Simulation summary

Ti₂AlN MAX phase, -3% biaxial strain in the (0001) plane, other dimensions held
functional: GGA-PBEsol
resistivity from phonons at 300 K (in the basal plane): 13.37 μΩ cm
resistivity from phonons at 300 K (along c): 19.55 μΩ cm
electron-phonon coupling constant λ: 0.229
electrons' mean free path at 300 K: 10.06 nm
observed: unstrained Ti2AlN (MAX phase, P63/mmc): resistivity = 25 μΩ cm (300 K, residual resistivity ratio 8.5)

La1 Ru1 Si3 in I4mm, #107
functional: GGA-PBEsol
density of states within about 0.2 eV of the Fermi level: 0.363 states/eV per atom
Drude plasma energy (mean over directions): 4.212 eV
Drude plasma energy (in the basal plane): 3.812 eV
Drude plasma energy (along c): 4.916 eV
resistivity times mean free path, ρλ (mean over directions): 16.69 10⁻¹⁶ Ω m²
resistivity times mean free path, ρλ (in the basal plane): 20.25 10⁻¹⁶ Ω m²

C1 N1 Na1 O1 in R3m, #160
functional: GGA-PBEsol
hole mass (harmonic mean over directions): 2.441 m_e

antifluorite Mg₂Sn, +3% biaxial strain in the (001) plane, other dimensions held
functional: GGA-PBEsol
mean distance to the nearest neighbour: 2.980 Å
shortest distance from Sn to its first shell of neighbours: 2.980 Å
longest distance from Sn to its first shell of neighbours: 2.980 Å

Al3 Ni1 Rh1 Ru1 in P4mm, #99
functional: rSCAN
calculated band gap: 0.00 eV

C2 Si1 Ti1 in P4̄m2, #115
functional: r²SCAN
mean electron effective mass: 0.51 electron masses

B2 CsBr
functional: GGA-PBEsol
longitudinal speed of sound in a polycrystal: 2.486 km/s
transverse speed of sound in a polycrystal: 1.435 km/s
elastic Debye temperature: 140.7 K
observed: longitudinal speed of sound = 2.478 km/s (CsCl type, single crystal, 298 K, Hill average of single-crystal constants, ultrasonic pulse), transverse speed of sound = 1.408 km/s (CsCl type, single crystal, 298 K, Hill average of single-crystal constants, ultrasonic pulse), Debye temperature = 145 K (single crystal)

chalcopyrite CuInSe2 in I-42d
functional: PET-OMAD-S (machine-learned potential)
remark: without LO-TO splitting
highest zone-center phonon frequency: 208 cm⁻¹
observed: highest zone-centre phonon = 212 cm⁻¹ (unpolarised far-infrared reflectivity)